Simulation summary

DFT-HSE06 run on CoNi2, film, in (001) orientation,, about 10 Å thick (remark: doubtful) finished: degree of spin polarisation around E_F = -43.60 %
HLE17 run on Heusler TiCo2Al [Fm-3m] (remark: doubtful) finished: density of states within about 0.4 eV of the Fermi energy = 0.406 states/eV per atom, highest spin magnetic moment among all atomic sites = 0.948 μB [observed: ordered moment = 0.35 μB (for Co)]
r2SCAN+rVV10 run on NbW2S4Te2 [Cm], 2D form, 2 layers finished: cleavage energy E_cl = 0.4 J/m2
DFT-r2SCAN run on ZrPd6Au2(100) slab [C2/m], 16.8 Å film finished: work function Φ = 4.8 eV
DFT-PBEsol run on Hg2Zn2S3Se [Cm] finished: mean atomic volume = 23 Å³/atom
HSE12+SOC run on Ti4FeRh(110) slab [P4/mmm], 8.5 Å film (remark: doubtful: it includes the strain energy of another functional's geometry) finished: surface formation energy = 2.4 J/m2
DFT-HSE06 run on NaC2O2 [P2_1/c], N_O (4-fold site), 12.5% N finished: cell length a = 3.539 Å, unit-cell parameter b = 7.020 Å, c lattice constant = 10.41 Å, average distance from the dopant site to its nearest neighbor = 1.240 Å, volumetric strain based on volume per atom = 2.699 %
DFT-HSE06 run on Rb2AgNbS4(010) slab [Fddd], 10.1 Å film finished: ionization potential (IP) = 5.5 eV
DFT-PBEsol run on Pd2B [Pnnm], Ga_Pd, 1 in 16 finished: density of states within about 0.4 eV of the Fermi energy = 0.243 states/eV per atom
vdW-DF3-opt2 run on GaAl4AsSb4(11-20) slab [R3m], 4.3 Å film finished: ionization potential (IP) = 5.4 eV
r2SCAN+SOC run on Y2AgCu4Ga3 [C222], Si_Ga (4-fold site), 1 in 9 (remark: doubtful: it includes the strain energy of another functional's geometry) finished: substitutional energy = 0.0 eV
DFT-r2SCAN run on ScBN2(11-20) slab [P3m1], 4.6 Å film finished: surface formation energy = -0.3 J/m2
SevenNet-0 (machine-learned potential) run on In4Al3P4As3 [Cm], Se_As (site 2 of 3), 1 in 9 finished: substitutional energy = -0.5 eV
PET-OMAD-S (machine-learned potential) run on Pd2Sn [P-62m] finished: formation energy from the elements = -0.6 eV atom⁻¹
DFT-PBEsol run on ZnCdSn2Sb4 [I-4] finished: isotropic aggregate V_S = 1.905 km s⁻¹, Θ_D (elastic) = 198.3 K
MACE-MPA-0 (machine-learned potential) run on BaSrPd2P2 [P-3m1] finished: formation energy from the elements = -1.0 eV atom⁻¹
r2SCAN+SOC run on AgIn8 [I4/mmm], (101) surface, 8.2 Å film (remark: doubtful: the cells may differ in a second way, such as a distortion that only some of them made, so their differences needn't come from the stated change) finished: work function Φ = 3.8 eV
DFT-PBEsol run on MgMnAu2(110) slab [Fm-3m], 4.5 Å film finished: surface formation energy = 1.1 J/m2
r2SCAN+rVV10 run on Ca2RhNi3Sb4 [P-4m2], neutral Sb-on-Ca antisite, 30-atom cell, from the pure elements finished: ΔE_f = 2.5 eV
DFT-HSE06 run on NaPbIrH6(110) slab [F-43m], 7.8 Å film finished: ionization potential (IP) = 5.2 eV
MGGAC run on cubic BaMoO3, Ge_Mo, 25% Ge finished: density of states within about 0.4 eV of the Fermi energy = 0.330 states/eV per atom
DFT-PBEsol run on kotulskite (PdTe) [P63/mmc], (11-20) surface, 10.4 Å film finished: work function Φ = 4.7 eV
DFT-r2SCAN run on Ti3Ru2Au [P4/mmm] finished: calculated E_gap = 0.0 eV
DFT-HSE06 run on W2B [I4/mcm], N substituting for B, 1 in 8 finished: density of states within about 0.4 eV of the Fermi energy = 0.414 states/eV per atom